At the PBEsol level, monoclinic Cs2Ge3Te5 (No. 12) shows a volume of 37.2 Å³/atom.
At the r2SCAN+D3(BJ) level, orthorhombic AgSeSTaO7 (No. 40) shows a volume of 13.7 Å³/atom.
According to EAM (force field), rhombohedral Ag2AuPt (No. 166) has a volume of 16.1 Å³/atom.
According to r2SCAN, triclinic In2Rb2PoTe (No. 2) has a volume of 41.0 Å³/atom.
According to PBEsol, orthorhombic Zr6C2O (No. 58) has a volume of 16.2 Å³/atom.
At the PBEsol level, monoclinic MoW4Ta (No. 11) shows a volume of 15.9 Å³/atom.
According to HSE06, monoclinic Bi2FeF8 (No. 12) has a volume of 14.9 Å³/atom.
According to r2SCAN, Mg2Cd2Se3Te (R3m) has a volume of 29.1 Å³/atom.
At the PET-OMat-S (machine-learned potential) level, AlZr2N MAX phase shows a volume of 16.6 Å³/atom.
At the EAM (force field) level, orthorhombic MoTi (No. 59) shows a volume of 16.5 Å³/atom.
In experiments on PtFe3 (Pm-3m), the volume is 12.97 Å³/atom (diffraction). At the r2SCAN level, L12 PtFe3 shows a volume of 13.2 Å³/atom.
According to r2SCAN, monoclinic Pt3RuZr4Ge4 (No. 6) has a volume of 17.0 Å³/atom.
According to PET-OMAD-S+D3(BJ) (machine-learned potential), monoclinic MoW2Se3STe2 (No. 8) has a volume of 19.7 Å³/atom.
At the SevenNet-0 (machine-learned potential) level, Cu4MnHgGe2Te8 (Amm2) shows a volume of 28.9 Å³/atom.
At the r2SCAN level, hexagonal CuAg3 (No. 187) shows a volume of 16.0 Å³/atom.
According to r2SCAN, MgAlGaGeN4 (Ima2) has a volume of 11.4 Å³/atom.